r²SCAN predicts that rhombohedral Li2BC (space group No. 160) (spin-orbit: if heavy) has a logarithmic mean energy of the phonons that couple in r2SCAN, with any correction for spin-orbit coupling of 50.7 meV and a product of λ and the phonons' mean square energy in r2SCAN, with any correction for spin-orbit coupling of 1263 meV². Boltzmann equation in r2SCAN predicts that trigonal NaAgZn4Sc2O8 (space group No. 164) has a share of the lattice thermal conductivity that is tunnelling between modes at 300 K by the Boltzmann equation in r2SCAN of 2.12 %, a ratio of the lattice thermal conductivity in r2SCAN at 300 K in the best direction to that in the worst of 3.2, a lattice thermal conductivity in r2SCAN at 300 K in the worst direction of 5.00 W/(m K), a mean width of the phonons, as a share of their frequency, in r2SCAN at 300 K of 1.4 % and a mean lattice thermal conductivity at 300 K by the Boltzmann equation in r2SCAN of 12.46 W/(m K). r2SCAN+U+rVV10 predicts that monoclinic CuNi2O3 (space group No. 12) has a bulk modulus of 196 GPa. r²SCAN gives the (100) facet of cubic PbBi2Si3O9(TeO3) (space group No. 198) a surface energy of 0.81 J/m2. HSE06, without spin-orbit coupling predicts that rhombohedral potassium metaborate (space group No. 167) (wavelength: 200, thickness: 1200, diameter: 40, bias: 3, gap: HSE06, bands: semilocal) has a theoretical band gap in the photodiode of 5.98 eV. r2SCAN+rVV10 predicts that monoclinic TlBi3Te2I6 (space group No. 5) has a volume of 41.8 Å³/atom. r²SCAN gives tetragonal Hf4O5N2 (space group No. 108) a volume of 11.9 Å³/atom. r2SCAN, of the electrons alone, at long wavelengths gives NaAlO2 (space group I-42d) a birefringence of 0.026 and a refractive index of 1.588. When NaAlO2 (Pna21) is measured, the refractive index is 1.566 (at 589 nm). Slack's formula on r2SCAN's elastic constants gives calcite-type aluminum orthoborate a lattice thermal conductivity at 300 K by Slack's formula of 50.4 W/(m K). r2SCAN+rVV10 gives trigonal KLiNb2Se4 (space group No. 164) a volume of 20.2 Å³/atom. r2SCAN+U predicts that trigonal Fe5F18 (space group No. 162) (temperature: 300) has a share of the heat-carrying phonons' scattering that is by four-phonon collisions at 300 K by the Boltzmann equation in r2SCAN+U of 15.4 % and a free path beyond which half of the heat is carried at 300 K by the Boltzmann equation in r2SCAN+U of 31.0 nm. r²SCAN predicts that monoclinic lithium metavanadate (space group No. 15) has a theoretical least direct gap of 3.44 eV. In the lab, it shows a band gap of 3.1 eV (powder, 295 K, diffuse reflectance).